Simulation summary

Crystal & Symmetry & System & Functional & Remark & Result & experiment \\
\hline
Au4VO4 & I-4 & on the lattice of Ag4VO4 & DFT-LDA & - & DOS near E$_{F}$ (about ±0.2 eV) 0.376 states/eV per atom & - \\
periclase (magnesium monoxide) & - & - & PBE0@PBE & - & computed electronic band gap 7.58 eV & band gap 7.83 eV (rock salt) \\
AlSiGeTaO8 & I-4m2 & +0.5% biaxial strain in the (001) plane & DFT-LDA & - & V/N 10.0 Å³/atom & - \\
Sn2GeSi & P3m1 & - & GGA-PBE & doubtful: it includes the strain energy of another functional's geometry & formation enthalpy 0.12 eV atom⁻¹ & - \\
Al$_{3}$P$_{2}$As & Imm2 & -1.5% strain applied along the [001] axis & PET-OMat-S (machine-learned potential) & - & V/N 21.6 Å³/atom & - \\
tantalum vanadium sulfide (Ta$_{3}$VS$_{10}$) & Pm & - & LAK & - & electron effective mass 1.96 m0 & - \\
Sn$_{2}$SiGe$_{3}$ & P3m1 & ε$_{biax}$ = -1.5% in the (0001) plane & GFN1-xTB (tight binding) & - & V/N 26.0 Å³/atom & - \\
WPb2 & P6222 & - & TPSS & doubtful & electronic DOS g(E$_{F}$) 0.636 states/eV per atom & - \\
lithium niobium bromide (LiNbBr$_{6}$) & R-3 & - & GGA-PBEsol & - & D$_{calc}$ 4.440 g cm⁻³; mean nearest-neighbour (NN) spacing 2.539 Å; lattice parameter a 6.516 Å; cell parameter along the c axis 17.68 Å; avg. NN distance at the Br site (2 neighbors) 2.611 Å & - \\
Sn$_{2}$Si$_{3}$CGe$_{4}$ & Imm2 & - & vdW-DF & - & V/N 23.7 Å³/atom & - \\
ordered Sn$_{0.25}$Ge$_{0.75}$ & P-4m2 & +1% strain applied along the [110] axis & GGA-PBE & - & DOS near E$_{F}$ (about ±0.2 eV) 0.051 states/eV per atom & - \\
rhombohedral barium metatitanate & R3m & +1.6% [0001] uniaxial strain, lateral dimensions fixed & GGA-PBEsol & doubtful & direction-averaged hole mass m$_{h}$ (harmonic mean) 1.182 m0 & - \\